Computed values

| formula | space group | system | method | remark | result | measured |
|---|---|---|---|---|---|---|
| cubic double perovskite Sr2CdWO6 | Fm-3m | - | revTPSS | doubtful | hole mass (harmonic mean over directions) 0.617 m_e | - |
| VWO5 (vanadium tungsten oxide) | I4mm, No. 107 | at p = 6 GPa | PET-OMAD-S (machine-learned potential) | - | volume 16 Å³ per atom | - |
| NaLiY2S4 | P1 | P1 order | DFT-LDA | doubtful: it includes the strain energy of another functional's geometry | energy relative to the C2/m order 33.55 meV/atom | - |
| AlBP2 | P-6m2, No. 187 | - | PBE+D3 | - | formation energy 0.5 eV per atom | - |
| K2TaSbO6 | P4/mmm | - | MACE-MPA-0 (machine-learned potential) | - | bulk modulus 157 GPa | - |
| In2Ga3AlSb6 (indium gallium aluminum antimonide) | P3m1, No. 156 | - | DFT (PBE) | - | lattice constant a 4.498 Å; lattice constant c 22.06 Å; density 5.140 g/cm³; mean distance to the nearest neighbour 2.720 Å; shortest distance from Ga to its first shell of neighbours 2.686 Å; longest distance from Ga to its first shell of neighbours 2.734 Å | - |
| In2AlSb3 (indium aluminum antimonide) | Cc, No. 9 | - | DFT (PBEsol) | - | calculated smallest direct gap 0.229 eV | - |
| Cs4TiSnCl12 | P4/mmm | at 1 GPa | DFT (PBEsol) | - | calculated band gap 2.3 eV | - |
| MnTiO3 (manganese titanium oxide) | R3c, No. 161 | at p = 2 GPa | TPSS | - | largest spin moment on one atom 3.992 μB | MnTiO3 (R3c) at ambient pressure: ordered moment = 3.9 μB (for Mn, 2 K, neutron diffraction) |
| BaSrIn2O5 (barium strontium indium oxide) | Cc, No. 9 | +1.5% uniaxial deformation along [100] | HSE06@PBE | - | calculated band gap 2.2 eV | - |
| rock-salt SrTe | Fm-3m, No. 225 | - | DFT (PBE) | - | mean electronic relative permittivity 5.966 | - |
| B2 TiCu | Pm-3m | - | DFT (PBE) | - | volume 15 Å³ per atom | TiCu (P4/mmm): volume = 14.08 Å³/atom (diffraction) |
| vacancy-ordered double perovskite K2PtBr6 | - | - | GW (G₀W₀@PBE) | - | calculated smallest direct gap 2.591 eV | - |
| In3As2Sb | P3m1, No. 156 | - | DFT (PBE) | - | bulk modulus 44 GPa | - |
| 3C-SiC | F-43m | +2% biaxial strain in the (001) plane | non-SCC DFTB (tight binding) | - | volume 11 Å³ per atom | unstrained SiC (F-43m): volume = 10.35 Å³/atom (diffraction) |
| WN (tungsten nitride) | P6_3/mmc, No. 194 | biaxially strained by +3% in the (0001) plane, cell otherwise fixed | DFT (PBEsol) | - | mean distance to the nearest neighbour 2.197 Å; shortest distance from W to its first shell of neighbours 2.178 Å; longest distance from W to its first shell of neighbours 2.257 Å | - |
| InGa2AlSe6 (indium gallium aluminum selenide) | R3, No. 146 | - | DFT (PBE) | - | volume 23 Å³ per atom | - |
| ordered Hf0.5Zr0.5O2 | P-4m2, No. 115 | - | DFT (PBEsol) | - | lowest optical phonon at the zone centre (negative if imaginary) 98.35 cm⁻¹; mean electronic relative permittivity 5.365 | - |
| Cs4BiTaCl12 | R-3m | +1% biaxial strain in the (0001) plane | DFT (PBE) | doubtful | lattice constant c 38.27 Å | - |
| Cs2AgCrF6 | P-3m1 | - | PBE+U | - | lattice constant a 6.428 Å; lattice constant c 6.147 Å | - |
| Sr2TiLaO6 | Fm-3m | - | DFT-LDA | - | density of states within about 0.2 eV of the Fermi level 0.697 states/eV per atom | - |
| InGaAlN3 (indium gallium aluminum nitride) | Imm2, No. 44 | - | DFT (PBE) | - | volume 11 Å³ per atom | - |
| SrCaHfIrO6 | I-4, No. 82 | +1.5% uniaxial deformation along [100] | DFT (PBEsol) | - | lattice constant c 8.026 Å; density 7.891 g/cm³; mean distance to the nearest neighbour 2.101 Å; shortest distance from O to its first shell of neighbours 1.985 Å; longest distance from O to its first shell of neighbours 2.051 Å; mean transverse strain -0.480 % | - |
| Mo | - | - | PW91 | - | volume 16 Å³ per atom | volume = 15.59 Å³/atom (diffraction) |
| NbVW2S4Se4 | P-6m2, No. 187 | - | DFT-LDA | - | calculated band gap 0.0 eV | - |
| SnHg2Se2Te | Immm, No. 71 | - | DFT (PBEsol) | - | calculated band gap 0.0 eV | - |
| stannite Cu2ZnGeS4 | - | in the unit cell of Cu2ZnSnS4 | rev-vdW-DF2 | doubtful: the gap is so narrow that the bands may be crossed or inverted | calculated band gap 0.1 eV | unstrained Cu2ZnGeS4 (stannite, I-42m): band gap = 2.25 eV (300 K, direct) |
| NaLuS2 | R-3m | +4.5% uniaxial strain along [1-100] | DFT (PBE) | - | calculated smallest direct gap 3.266 eV | - |
| Mg6SnZnSe8 (magnesium tin zinc selenide) | C2/m, No. 12 | -3% isotropic strain within the (001) plane | HSE06@PBE | - | calculated smallest direct gap 2.097 eV | - |
| HfSi2 (hafnium silicide) | Fm-3m, No. 225 | - | DFT-LDA | - | density of states within about 0.2 eV of the Fermi level 0.762 states/eV per atom; mean Fermi velocity 5.203 10⁵ m/s; energy relative to the Fddd structure 810.2 meV/atom | - |
| ScNbO4 (scandium niobium oxide) | P-4m2, No. 115 | - | DFT (PBEsol) | doubtful | electron effective mass 0.59 electron masses | - |
| In2HfZrSi2 (indium hafnium zirconium silicide) | P-3m1, No. 164 | at p = 6 GPa | PET-OMAD-S (machine-learned potential) | - | volume 18 Å³ per atom | - |